- Al3GaP4 (space group P-43m), Ge substituting for Ga, 1 in 4: MS2 (remark: doubtful: the moment doesn't fit the electron count, so bands are partly filled on this k-mesh) net spin magnetisation per cell 0.704 Bohr magnetons, largest atomic spin magnetic moment 0.076 Bohr magnetons
- Ni$_3$Al$_4$ (space group R-3m), Au$_\text{Ni}$ center (next to 3 Al and 9 Ni), dopant: Au, 16.7%: GGA-PBEsol cell length a 2.785 Å, c-axis lattice parameter 42.55 Å, mean dopant–neighbour distance over the 12 closest atoms 2.747 Å, relative change in volume per atom 4.671 %
- In2Al3Sb2As3 (space group Cm), Sn substituting for Sb (next to 1 Al and 3 In), 1 in 6: r²SCAN (remark: doubtful) energy of substitution 0.83 eV
- Nb2Mo3 (space group C2/m), (100) surface, 19.4 Å film: rev-vdW-DF2 electronic density of states near the Fermi level (within about 0.2 eV) 0.636 states/eV per atom
- ditantalum pentoxide (Ta$_2$O$_5$) (space group Cmmm), (010) surface, film 6.6 angstroms in thickness: r²SCAN (remark: doubtful: it includes the strain energy of another functional's geometry) surface energy 0.87 J m-2
- YSc$_5$N$_6$ (space group Cmmm), (010) surface, film 6.8 angstroms in thickness: GGA-PBEsol surface energy 1.50 J m-2
- wurtzite ZnSe (space group P63mc), (10-10) surface, 3.5 Å film: GGA-PBE computed direct gap E$_g$,dir 2.226 eV; vs experiment: bulk ZnSe (wurtzite, P63mc): band gap = 2.8 eV (300 K, direct)
- TaWSi4 (space group P-1): r²SCAN cell length a 3.238 Å, cell length b 4.593 Å, c-axis lattice parameter 6.485 Å, calculated density 9.474 g/cc, mean nearest-neighbor separation 2.632 Å, average nearest-neighbor distance around Ta (CN = 10) 2.662 Å
- hafnium(IV) oxide (HfO$_2$), (100)-oriented film, t ≈ 7 Å, outermost O atoms replaced with S: GGA-PBEsol electron work function 4.18 eV
- NaBiTe$_2$ (space group R-3m), (11-20) surface, film 6.8 angstroms in thickness: AM05 (remark: doubtful: it includes the strain energy of another functional's geometry) surface energy 0.45 J m-2
- güggenite (MgCu$_2$O$_3$): GGA-PBE cell length a 4.071 Å, cell length b 9.492 Å, c-axis lattice parameter 3.241 Å, calculated density 5.287 g/cc, mean nearest-neighbor separation 1.945 Å, separation of the closest pair of atoms 1.908 Å; vs experiment: a = 4, b = 9.35, c = 3.19 Å (diffraction, on the paper's own axes)
- hafnium(IV) silicate (HfSiO$_4$) (space group F-43m), (110) surface, film 11.6 angstroms in thickness: GGA-PBEsol computed direct gap E$_g$,dir 0.943 eV
- MoS2, Fe substituting for Mo in a sheet, 14.3% Fe: PW91 electron work function 5.00 eV
- CoPtPdNi (space group P4mm): EAM (force field) lowest ω$_{opt}$(Γ) (< 0 if imaginary) 93.49 1/cm
- rock-salt zinc monoxide (space group Fm-3m): GGA-PBE (remark: doubtful) cell length a 4.339 Å, mean nearest-neighbor separation 2.169 Å; vs experiment: a = 4.275 Å (rocksalt, powder, 298 K, quenched to 1 bar, X-ray diffraction)
- PbSnS$_2$ (space group Amm2), (010) surface, film 8.1 angstroms in thickness: HSE06@PBE (remark: doubtful) computed direct gap E$_g$,dir 1.838 eV